Calculated properties

Formula & Symmetry & Case & Method & Remark & Result & experiment \\
\hline
BaPd4O8 & R-3m & - & DFT-PBEsol & without LO-TO splitting & top optical phonon 525 cm-1 & - \\
tetragonal SrTiO3 (strontium titanium trioxide) & #99 & same cell size and shape as BaTiO3 & GLLB-SC & - & calculated band gap 3.92 eV & unstrained SrTiO3 (Pm-3m): band gap 3.2 eV (powder, photoelectrochemical photocurrent spectrum) \\
trigonal La3YLu2O9 & #156 & - & MS-PBEl & - & calculated band gap 4.08 eV & - \\
monoclinic AlBiO3 & #12 & biaxially strained by +2% in the (001) plane & PBE0 & - & calculated band gap 4.25 eV & - \\
orthorhombic RuCo5Cu2 & #71 & shear strain of +1.5% between the [001] and [100] directions & LDA (VWN) & - & density of states within about 0.2 eV of the Fermi level 1.399 states/eV per atom; spin polarisation near the Fermi level -44.03 %; largest spin moment on one atom 1.490 μB & - \\
Ti3Sn & Pm-3m & - & hybrid DFT (HSE06) & - & density of states within about 0.2 eV of the Fermi level 0.678 states/eV per atom; mean Fermi velocity 3.166 10⁵ m/s & - \\
CIN & R3m & at 4 GPa & HSE06+D3 & doubtful & mean electron mass 0.58 m_e & - \\
monoclinic Bi2GaSbTe6 & #6 & Pm configuration, 30% heteroatomic pairs & hybrid DFT (HSE06) & doubtful: the cells may differ in a second way, such as a distortion that only some of them made, so their differences needn't come from the stated change & calculated band gap 0.23 eV & - \\
monoclinic Al2SeS & #11 & - & DFT (LDA) & - & energy of formation -0.81 eV/atom & - \\
cubic SrNbSe3 & #221 & - & DFT (r2SCAN) & - & volume 26.3 Å³/atom & - \\
monoclinic Al2NP & #8 & - & optB88-vdW & doubtful: it includes the strain energy of another functional's geometry & energy of formation -1.01 eV/atom & - \\
monoclinic CsCN5O2 & #9 & same cell size and shape as RbCN5O2 & TASK & - & calculated smallest direct gap 3.428 eV & - \\